Simulation summary

Task: estimate the r2SCAN meta-GGA result for Cd2Hg2ZnTe5 (R3m).
Answer: volume 34 Å³ per atom

Task: estimate the PET-OMat-S (machine-learned potential) result for Ta3NbC4 (#12) (uniaxially strained by -0.8% along [010]).
Answer: volume 11 Å³ per atom

Task: estimate the GFN1-xTB (tight binding) result for Si2CGe (#156) (biaxial ε∥ = -3%, (0001) plane).
Answer: volume 16 Å³ per atom

Q: What does AM05 give for InS (Pnnm) (remark: doubtful: it relaxed to a cell whose proportions differ from the given one's by over 8%)?
A: The volume is 24 Å³ per atom.
Measurements on it find a volume of 23.29 Å³/atom (diffraction).

Q: What does RPBE give for rock-salt indium(III) nitride (biaxial ε∥ = +1.6%, (001) plane)?
A: The volume is 14 Å³ per atom.
In experiments on unstrained InN (P63mc), the volume is 15.39 Å³/atom (diffraction).

Q: What does DFT (PBEsol) give for LiMn4O8 (#166)?
A: The volume is 11 Å³ per atom.
In experiments on LiMn4O8 (P213), the volume is 10.42 Å³/atom (293 K, diffraction).

Task: estimate the DFT-LDA result for TiSeTe (#164) (biaxial ε∥ = +1%, (0001) plane).
Answer: volume 24 Å³ per atom

Q: What does MACE-MPA-0 (machine-learned potential) give for Ag2PbSi (P63/mmc)?
A: The volume is 23 Å³ per atom.

Task: estimate the PBE+U result for RbLaVO4 (#129).
Answer: volume 15 Å³ per atom

Q: What does MACE-MPA-0 (machine-learned potential) give for aluminum orthophosphate (AlPO4) (#82)?
A: The volume is 16 Å³ per atom.
Measurements on AlPO4 (P3221) find a volume of 12.88 Å³/atom (298 K, diffraction).

Q: What does DFT (PBE) give for PdPt2Ni (Pmmm) (-1.2% uniaxial strain along [010])?
A: The volume is 14 Å³ per atom.

Task: estimate the DFT (PBE) result for SrCaO2 (R-3m) (at 2 GPa).
Answer: volume 15 Å³ per atom

Q: What does MACE-MPA-0 (machine-learned potential) give for VMnP (#129) (biaxial ε∥ = +1%, (110) plane)?
A: The volume is 12 Å³ per atom.

Task: estimate the GFN1-xTB (tight binding) result for Si7C (#38) (biaxial ε∥ = -2.4%, (001) plane).
Answer: volume 19 Å³ per atom

Task: estimate the DFT (PBEsol) result for SrFe2HfO6 (#44) (remark: not the ground state).
Answer: volume 11 Å³ per atom

Task: estimate the DFT (PBEsol) result for LaNiGa2 (#65) (6 GPa).
Answer: volume 18 Å³ per atom